Calculated properties

Nb₄N₅ (niobium nitride) [#87], biaxially strained by +1.6% in the (001) plane | DFT (PBEsol) (remark: without LO-TO splitting) | ω_max(Γ) 633 cm^-1
ordered Cd₀.₂₅Hg₀.₇₅Te [#38] | HSE12 | computed band gap E_g 0.52 eV
ZnThBr₆ (zinc thorium bromide) [#12] | HSE06+D3(BJ) | computed band gap E_g 3.90 eV
IrPdO₄ (iridium palladium oxide) [#65], biaxially strained by +2.25% in the (001) plane | DFT (PBEsol) | net magnetic moment μ 0.11 μB per atom
S₂Te₂VW [#187] | rVV10 | average volume per atom 21.8 Å3/atom
Nb-Pd-Ga compound Nb₆PdGa [#200] | SOGGA | formation energy per atom -0.20 eV per atom
Ca-Cu compound Ca₂Cu₃ [#164] | hybrid DFT (HSE06) | average volume per atom 24.5 Å3/atom
ClF₆I₂Rb₃ [#12] | DFT (PBEsol) | one-third of the trace of the high-frequency dielectric tensor 2.291 | polarization-averaged long-wavelength refractive index 1.513
Cl₄Ge [#121] | rVV10 | formation energy per atom -1.06 eV per atom
Ti-Pt compound Ti₄Pt [#166] | DFT-LDA | density of states within about 0.2 eV of the Fermi energy 1.403 states/eV per atom
Ag₂Ga₂GeO₆ [#12], external pressure of 6 GPa | DFT (r2SCAN) (remark: without LO-TO splitting) | ω_max(Γ) 677 cm^-1
As₃BiIn₄ [#215] | PBEsol+D3 | lowest zone-center optical phonon frequency (negative if imaginary) 30.77 cm^-1
NiCo₂Si₂ (nickel cobalt silicide) [#156], with the lattice vectors of NiCo₂Ge₂ | r2SCAN+rVV10 | computed band gap E_g 0.00 eV
zircon-type O₄ScV [#141] | r2SCAN+D3(BJ)-ATM | static k value 17.1
In2GaAl2N5 [R3m], +2% uniaxial strain along [1-100] | DFT (r2SCAN) | lattice constant a 3.319 Å | c 40.56 Å | mass density 5.525 g/cm^3 | average nearest-neighbour interatomic distance 1.950 Å | shortest Ga–neighbor distance in the first coordination shell 1.952 Å | maximum first-shell Ga–neighbour separation r_max 2.016 Å
GeN₂OSi [#9] | PET-OMAD-S (machine-learned potential) | average volume per atom 12.9 Å3/atom
VTaP₂ (vanadium tantalum phosphide) [#164], with the lattice vectors of VWP₂ | HSEsol | computed band gap E_g 0.00 eV
RbHgScF6 [P312], -2.4% uniaxial strain along [11-20] | SOGGA11-X | computed band gap E_g 7.73 eV
Br₂I₂La₃O₄Y [#107] | HSE06+D3(BJ) (remark: doubtful) | hole conductivity effective mass (directional harmonic mean) 0.697 m_e
Zr₄RuAlC₂ (zirconium ruthenium aluminum carbide) [#187] | vdW-DF3-opt2 | density of states within about 0.2 eV of the Fermi energy 0.621 states/eV per atom
ordered WS₁.₅Se₀.₅ [#6] | DD-RSH-CAM | computed band gap E_g 1.65 eV
Sc₂Te₃ (scandium telluride) [#167] | DFT (PBEsol) | lowest zone-center optical phonon frequency (negative if imaginary) 55.01 cm^-1 | lattice thermal conductivity (κ_xx + κ_yy + κ_zz)/3 at 300 K 3.207 W m⁻¹ K⁻¹ | lattice thermal conductivity perpendicular to the c axis at 300 K 2.520 W m⁻¹ K⁻¹ | lattice thermal conductivity parallel to c (300 K) 4.580 W m⁻¹ K⁻¹ | κ_l,avg (300 K, no isotope scattering) 3.251 W m⁻¹ K⁻¹
SrBi₂O₆ (strontium bismuth oxide) [#162], external pressure of 3 GPa | DFT (r2SCAN) | average volume per atom 15.4 Å3/atom [observed: SrBi2O6 (P-31m) at ambient pressure: volume = 15.77 Å³/atom (diffraction)]
Br₅ILi₂Te [#8], +1% uniaxial strain parallel to [100] | rVV10 | lowest zone-center optical phonon frequency (negative if imaginary) 56.10 cm^-1